Computed values

r²SCANh predicts that Rb3Ti3O(PO4)3(P2O7) (Pca21) has a calculated band gap of 4.03 eV. As measured, it has a band gap of 3.54 eV (orthorhombic, UV-Vis diffuse reflectance).
LDA predicts that perovskite NdScO₃ has a volume of 12.4 Å³ per atom. In experiments on it, the volume is 12.91 Å³/atom (diffraction).
r²SCAN predicts that Cs2HfF6 (P-3m1) has a NAC-corrected ω_max at Γ of 581 cm^-1.
HSEsol predicts that rocksalt EuTe has an electronic contribution to the dielectric constant of 6.74. Experiment gives it an electronic permittivity of 5.75.